{"formula": "InAl5P2As4", "sg": "P1", "case": "V_{As}⁰ center (site 3 of 4), 24-atom simulation cell", "xc": "DFT-LDA", "calculated maximum gap around the Fermi energy [eV]": 0.631, "calculated energy separation between the highest filled and lowest empty states [eV]": 0.000}
{"formula": "CsLiCd3O4", "sg": "Cm", "case": "V_{Cd}⁰ center (site 1 of 3), 27-atom simulation cell", "xc": "HSE06 hybrid DFT", "remark": "doubtful: the result may owe much to the strain of another method's geometry", "calculated maximum gap around the Fermi energy [eV]": 1.083, "calculated energy separation between the highest filled and lowest empty states [eV]": 0.477}
{"formula": "Li2MgGeTe4", "sg": "I-4", "case": "V_{Ge}⁰ center, 32-atom simulation cell", "xc": "AM05", "calculated maximum gap around the Fermi energy [eV]": 0.420, "calculated energy separation between the highest filled and lowest empty states [eV]": 0.420}
{"formula": "MgCd2Se3", "sg": "Cm", "case": "As substituting for Se (site 2 of 6), 1 in 12", "xc": "mBEEF", "remark": "doubtful: the moment doesn't fit the electron count, so bands are partly filled on this k-mesh", "calculated maximum gap around the Fermi energy [eV]": 1.204, "calculated energy separation between the highest filled and lowest empty states [eV]": 0.000}
{"formula": "NaMgSO4F", "sg": "C2/c", "case": "neutral S vacancy, 32-atom cell", "xc": "HSE06 hybrid DFT", "remark": "doubtful", "calculated maximum gap around the Fermi energy [eV]": 3.221}
{"formula": "HgAl2S4", "sg": "I-4", "xc": "PBEsol+D3(BJ)", "calculated maximum gap around the Fermi energy [eV]": 2.253, "calculated energy separation between the highest filled and lowest empty states [eV]": 2.253}
{"formula": "Hf3TiO8", "sg": "P-43m", "case": "neutral Hf interstitial, 24-atom cell", "xc": "HSE06 hybrid DFT", "calculated maximum gap around the Fermi energy [eV]": 3.417, "calculated energy separation between the highest filled and lowest empty states [eV]": 0.961}
{"formula": "K2MoO2S2", "sg": "C2/c", "xc": "r2SCAN meta-GGA", "calculated maximum gap around the Fermi energy [eV]": 2.307, "calculated energy separation between the highest filled and lowest empty states [eV]": 2.307}
{"formula": "MgCd5S2Te4", "sg": "P3m1", "case": "Sb_{Te} center (site 3 of 4), site fraction 1/12", "xc": "HSE06 hybrid DFT", "remark": "doubtful: the run may have ended in a false, metastable or unconverged electronic or spin state", "calculated maximum gap around the Fermi energy [eV]": 0.631, "net magnetic moment of the simulation cell (spin only) [Bohr magnetons]": 0.000, "largest atomic spin magnetic moment [Bohr magnetons]": 0.000}
{"formula": "Sr4RuGaO8", "sg": "Cmmm", "case": "Sr_{i}⁰ center, 28-atom simulation cell", "xc": "HSE06 hybrid DFT", "remark": "not the ground state; doubtful", "calculated maximum gap around the Fermi energy [eV]": 1.808}
{"formula": "Pb7S3Se4", "sg": "C2/m", "case": "As substituting for S (site 2 of 2), 1 in 9", "xc": "HSE06 hybrid DFT", "calculated maximum gap around the Fermi energy [eV]": 0.613, "calculated energy separation between the highest filled and lowest empty states [eV]": 0.000}
{"formula": "Bi2Sb4Se4Te5", "sg": "P1", "case": "Ge_{Sb} center (site 3 of 4), site fraction 1/8", "xc": "HSE06+D3(BJ)", "calculated maximum gap around the Fermi energy [eV]": 0.260, "calculated energy separation between the highest filled and lowest empty states [eV]": 0.000}
{"formula": "zincblende CdS", "sg": "F-43m", "xc": "HSE06 hybrid DFT", "calculated maximum gap around the Fermi energy [eV]": 2.118, "calculated energy separation between the highest filled and lowest empty states [eV]": 2.118, "experimental value": "band gap 2.4 eV (sphalerite)"}
{"formula": "Zn7S5Te2", "sg": "Cm", "xc": "HSE06 hybrid DFT", "calculated maximum gap around the Fermi energy [eV]": 1.923, "calculated energy separation between the highest filled and lowest empty states [eV]": 1.923}
{"formula": "Ga2Al5PAs6", "sg": "Cm", "case": "P_{Ga}⁰ center (next to 3 As and 1 P), 28-atom simulation cell", "xc": "r2SCANh", "calculated maximum gap around the Fermi energy [eV]": 0.594, "calculated energy separation between the highest filled and lowest empty states [eV]": 0.504}
{"formula": "ZnS", "sg": "Cm", "case": "Se_{Zn} center (site 2 of 5), site fraction 1/15", "xc": "DFT-LDA", "calculated maximum gap around the Fermi energy [eV]": 1.117, "calculated energy separation between the highest filled and lowest empty states [eV]": 1.117, "experimental value": "undoped ZnS (zincblende, F-43m): band gap 3.85 eV (19 K, measured value quoted from literature)"}